Simulation summary

1. CaTa2O6 [P4/mmm, No. 123], at the lattice parameters of SrTa2O6: r2SCAN elastic constant C33 418.0 GPa, elastic constant C44 62.99 GPa, polycrystalline Poisson's ratio ν (Hill average) 0.287, longitudinal sound velocity vl (polycrystalline) 7.056 km/s, aggregate shear-wave velocity VS 3.855 km/s, Debye temperature (elastic) 534.2 K
2. Ta5In3 [Cmmm, No. 65]: PET-OMAD-S (machine-learned potential) average volume per atom 18.6 Å^3/atom
3. Mg2SnS4 [I-42m], +3.6% biaxial strain in the (100) plane, other dimensions held: PBEsol energy difference ΔE with respect to the unstrained lattice 11.65 meV atom⁻¹, average of the two in-plane principal stresses (tension taken as positive) 2.030 GPa
4. Ta4ZnTlC2 [P-6m2, No. 187]: PET-OMAD-S (machine-learned potential) incompressibility 173 GPa
5. SrPbO3 [R-3c, No. 167]: HSE06 average volume per atom 14.6 Å^3/atom; vs lab value: SrPbO3 (Pnma): volume = 14.54 Å³/atom (diffraction)
6. PtCo3 [Pm-3m, No. 221], biaxially strained by -2.4% in the (110) plane: LDA net magnetization 1.21 Bohr magnetons per atom
7. C3H3BrN2O3 [P21/m, No. 11]: r²SCAN+D3(BJ) CBM effective mass 4.55 m0
8. Mn3Fe7Pt2Pd2 [P4mm, No. 99]: r2SCAN (remark: not the ground state) density of electronic states g(E) within roughly 0.4 eV on either side of the Fermi level 0.515 states/eV per atom, DOS spin polarization near EF -21.03 %, highest spin magnetic moment among all atomic sites 3.397 μ_B
9. Cs3NbO8 [I-42m, No. 121], at the lattice parameters of Rb3NbO8: evGW@r²SCAN theoretical lowest direct bandgap 6.899 eV
10. BaCu2Se2 [Pnma], +1.5% biaxial strain in the (001) plane: HSE06 energy at which optical absorption first reaches 10 per micrometre 2.848 eV, power reflection coefficient at 589 nm 25.76 %, 589 nm refractive index 3.051, 589 nm extinction coefficient 0.164, 193 nm refractive index 2.061, 193 nm extinction coefficient 1.441
11. Sr3V2O8 [C2, No. 5], biaxially strained by +0.8% in the (001) plane: r2SCAN theoretical lowest direct bandgap 4.197 eV; vs lab value: unstrained Sr3V2O8 (R-3m): band gap = 3.45 eV (powder, 295 K, UV-visible diffuse reflectance)
12. Ru3PtNi2 [P3m1]: LDA average volume per atom 12.6 Å^3/atom
13. Ag2HgGeS2Te2 [C2, No. 5]: PBEsol average volume per atom 26.6 Å^3/atom
14. Au6In5Bi [R32, No. 155], uniaxial [1-100] strain of +4.5%: r2SCAN average volume per atom 23.1 Å^3/atom
15. ordered Pb2SnSe0.5Te2.5 [P3m1, No. 156]: MACE-MPA-0 (machine-learned potential) lowest zone-center optical phonon frequency (negative if imaginary) 21.96 cm^-1
16. Mo [I4/mmm, No. 139]: HSE06 density of electronic states g(E) within roughly 0.4 eV on either side of the Fermi level 0.624 states/eV per atom
17. Rb2MgPo2 [Ibam, No. 72]: optB88-vdW E_f -1.01 eV atom⁻¹
18. Fe5Co3PtNi [P4mm, No. 99], -1.5% [110] uniaxial strain, lateral dimensions fixed: MACE-MPA-0 (machine-learned potential) (remark: doubtful: it relaxed to a cell whose proportions differ from the given one's by over 8%) energy difference ΔE with respect to the unstrained lattice 2.740 meV atom⁻¹, axial stress under uniaxial loading (tensile positive) -4.857 GPa
19. AuTlBr4 [C2/m]: PBE0 theoretical E_gap 2.45 eV
20. Sr2ScAuO6 [Fm-3m, No. 225], 3 GPa: r2SCAN (remark: doubtful) CBM effective mass 0.51 m0
21. CsAgF4 [P4/mmm, No. 123]: PBEsol average volume per atom 18.4 Å^3/atom
22. LiAlO2 [P63/mmc]: MS2 CBM effective mass 0.47 m0
23. CaHfN2 [Pmmn, No. 59]: PBEsol incompressibility 128 GPa
24. Y4Sb3Bi [Cmmm]: r2SCAN density of electronic states g(E) within roughly 0.2 eV on either side of the Fermi level 0.108 states/eV per atom
25. Sn2Zn5S7 [R3m, No. 160]: PBEsol E_f -0.63 eV atom⁻¹
26. BaAuSn [Pnma, No. 62]: PBEsol average volume per atom 27.5 Å^3/atom
27. In3Ga2NSb4 [Imm2, No. 44]: TM (remark: doubtful: it includes the strain energy of another functional's geometry) E_f 0.14 eV atom⁻¹
28. BaAs2F8 [C2/m, No. 12]: r²SCAN+D3(BJ) reciprocal of the direction-averaged inverse hole effective mass 2.969 m0
29. Co3PtNi4 [Cm, No. 8]: PET-OMat-S (machine-learned potential) (remark: without LO-TO splitting) highest Γ-point phonon frequency 282 cm^-1
30. Cs3RbOI2 [Immm, No. 71], biaxially strained by -1% in the (001) plane: HSE06 longest Rb–neighbour distance in the first coordination sphere 2.839 Å, out-of-plane strain normal to (001) 0.491 %
31. PtSeO4 [Cmcm, No. 63], 2.5 GPa: PBEsol average volume per atom 11.4 Å^3/atom
32. Mn2SeTe [Pmmn], +1% biaxial strain in the (001) plane: PET-OMat-S (machine-learned potential) (remark: not the ground state) energy difference ΔE with respect to the unstrained lattice 1.060 meV atom⁻¹, average of the two in-plane principal stresses (tension taken as positive) 0.782 GPa